{"formula": "K2AuCuSe2", "sg": "C2/m", "xc": "DFT (LDA)", "directional harmonic mean hole mass ⟨1/mh*⟩⁻¹ [mₑ]": 0.322}
{"formula": "α-As2Se3", "case": "biaxially strained by +0.75% in the (010) plane", "xc": "r2SCAN+D3(BJ)", "cell volume per atom [A^3/atom]": 26, "observed": "unstrained As2Se3 (P21/c): volume = 25.62 Å³/atom (diffraction)"}
{"formula": "In2PAs", "sg": "R-3m", "xc": "PET-OMat-S (machine-learned potential)", "cell volume per atom [A^3/atom]": 28}
{"formula": "K3NbSe4", "sg": "I-43m", "xc": "r2SCAN-L", "electron band mass [mₑ]": 1.06}
{"formula": "MnCdCl2", "sg": "C2/m", "xc": "DFT-r2SCAN", "VRH shear modulus G [GPa]": 5.69, "VRH-averaged elastic modulus E [GPa]": 14.55, "highest phonon frequency at q = 0 for the cell used in the calculation [cm⁻¹]": 265.1, "largest atomic spin magnetic moment [Bohr magnetons]": 4.540, "Poisson's ratio (Hill)": 0.279, "aggregate compressional wave velocity VP [km/s]": 2.261}
{"formula": "Ga2SeS4", "sg": "C2/m", "xc": "rVV10", "cell volume per atom [A^3/atom]": 23}
{"formula": "SrCaCu2", "sg": "Fm-3m", "xc": "DFT-PBEsol", "lowest zone-center optical phonon frequency (negative if imaginary) [cm⁻¹]": 64.20, "e-ph coupling constant": 0.467, "300 K electron mean free path [nm]": 6.005}
{"formula": "SrBi2O6", "sg": "P-31m", "xc": "DFT-HSE06", "cell volume per atom [A^3/atom]": 16, "observed": "volume = 15.77 Å³/atom (diffraction)"}
{"formula": "KMgCuS2", "sg": "P2/c", "case": "at 4.5 GPa", "xc": "DFT-PBEsol", "cell volume per atom [A^3/atom]": 20}
{"formula": "Al5As3Sb2", "sg": "Imm2", "case": "biaxially strained by +1% in the (001) plane", "xc": "r2SCAN0", "computed band gap [eV]": 2.3}
{"formula": "AgAuS2", "sg": "C2/m", "case": "+2% strain along [100], no Poisson relaxation", "xc": "HSE06+D3(BJ)", "remark": "without LO-TO splitting", "top zone-centre optical mode [cm⁻¹]": 351}
{"formula": "Hf2GeN4", "sg": "I-42d", "case": "uniaxial strain ∥ [001]: +1.2%", "xc": "DFT-HSE06", "computed band gap [eV]": 2.8}
{"formula": "Ba4PtP", "sg": "P2/m", "case": "-1% biaxial strain in the (010) plane", "xc": "DFT-PBEsol", "cell volume per atom [A^3/atom]": 45}
{"formula": "A-type La2O3", "case": "uniaxial strain ∥ [11-20]: -1.5%", "xc": "DD-RSH-CAM", "computed Eg^dir [eV]": 6.634, "observed": "La2O3 (C-form, Ia-3): optical gap = 5.6 eV (film, onset of strong absorption, UV absorption edge)"}
{"formula": "InAl4SbAs4", "sg": "Imm2", "xc": "DFT-r2SCAN", "formation energy [eV/atom]": -0.5}
{"formula": "MgCdSSe", "sg": "R3m", "case": "biaxially strained by -1.5% in the (0001) plane", "xc": "DFT-PBEsol", "computed Eg^dir [eV]": 1.244}
{"formula": "K3Ag3AsP", "sg": "R3m", "xc": "DFT-PBEsol", "incompressibility [GPa]": 28}
{"formula": "In3BN2P2", "sg": "P-4m2", "case": "-0.75% biaxial strain in the (001) plane", "xc": "DFT-r2SCAN", "lowest zone-center optical phonon frequency (negative if imaginary) [cm⁻¹]": 71.67}
{"formula": "YPd2Ga", "sg": "Fm-3m", "xc": "PET-OMAD-S (machine-learned potential)", "lowest zone-center optical phonon frequency (negative if imaginary) [cm⁻¹]": 77.16}
{"formula": "Mg3HgTe4", "sg": "P-43m", "xc": "AM05", "remark": "without LO-TO splitting", "top zone-centre optical mode [cm⁻¹]": 278}
{"formula": "Sc2AlN3", "sg": "Immm", "xc": "DFT-PBEsol", "remark": "without LO-TO splitting", "top zone-centre optical mode [cm⁻¹]": 624}
{"formula": "VCoSi", "sg": "F-43m", "xc": "AM05", "electron band mass [mₑ]": 0.34}
{"formula": "Hf2NbSe2Te4", "sg": "P3m1", "case": "uniaxial strain ∥ [11-20]: +1%", "xc": "r2SCAN+D3(BJ)", "lowest zone-center optical phonon frequency (negative if imaginary) [cm⁻¹]": 18.08}
{"formula": "BaBi2O6", "sg": "P-31m", "case": "constrained to the SrBi2O6 lattice", "xc": "SCAN0", "computed Eg^dir [eV]": 3.730, "observed": "unstrained BaBi2O6 (P-31m): optical gap = 2.6 eV (diffuse reflectance)"}
{"formula": "In3AlAs2Sb2", "sg": "Cmm2", "xc": "DFT-HSE06", "cell volume per atom [A^3/atom]": 30}
{"formula": "orthorhombic SiS2", "sg": "Ibam", "xc": "mTASK", "computed Eg^dir [eV]": 4.951}
{"formula": "TiNi2Si", "sg": "Fm-3m", "xc": "MACE-MPA-0 (machine-learned potential)", "VRH shear modulus G [GPa]": 31.09, "VRH-averaged elastic modulus E [GPa]": 88.33, "elastic constant C11 [GPa]": 196.2, "elastic constant C12 [GPa]": 179.0, "elastic constant C44 [GPa]": 67.91, "Poisson's ratio (Hill)": 0.420}
{"formula": "Pt5Au", "sg": "P4/mmm", "xc": "DFT-HSE06", "formation energy [eV/atom]": 0.0}
{"formula": "Fe7Pt", "sg": "Im-3m", "xc": "SevenNet-0 (machine-learned potential)", "aggregate compressional wave velocity VP [km/s]": 4.845, "polycrystalline transverse sound velocity [km/s]": 2.272, "θD from the mean sound velocity [K]": 328.1}
{"formula": "ilmenite-type MnNiO3", "case": "biaxially strained by -3% in the (0001) plane", "xc": "DFT-HSE06", "computed band gap [eV]": 3.6, "observed": "MnNiO3 (rhombohedral, R-3): band gap = 2.2 eV (nanostructure, UV-visible absorption)"}
{"formula": "Mg3Ti4Al", "sg": "P4/mmm", "xc": "optB86b-vdW", "cell volume per atom [A^3/atom]": 18}
{"formula": "Cu4SnSiS6", "sg": "Cm", "case": "-2.4% biaxial strain in the (001) plane", "xc": "GW (G0W0@PBEsol)", "computed Eg^dir [eV]": 0.988, "observed": "unstrained Cu2Sn0.5Si0.5S3 (alloy, Cc): band gap = 1.4 eV"}